Computed values

formula  symmetry  system  theory  remark  volume per atom [Å³ per atom]  experimental value
SrBaPb2S6  I-42m  at 3 GPa  DFT-LDA  -  25.9  -
GaAgSeTe  #9  +1.2% biaxial strain in the (001) plane  MACE-MPA-0 (machine-learned potential)  -  28.8  -
In₂CdSe₂Te₂  #5  -1.5% uniaxial strain along [100]  DFT (PBE)  -  33.3  -
hexagonal cadmium telluride  #186  -  Stillinger-Weber (force field)  -  34.0  CdTe (F-43m): volume 34.01 Å³/atom (diffraction)
MnTiSr₂O₆  #225  -1.2% biaxial strain in the (001) plane  DFT-LDA  -  10.8  -
Ga₅InN₆  #156  -  PET-OMat-S (machine-learned potential)  -  12.4  -
LaScNb2O8  C2  -  MACE-MPA-0+D3(BJ) (machine-learned potential)  -  12.6  -
MoTiS₄  #187  -1.5% biaxial strain in the (0001) plane  GFN1-xTB (tight binding)  doubtful: it relaxed to a cell whose proportions differ from the given one's by over 8%  17.2  -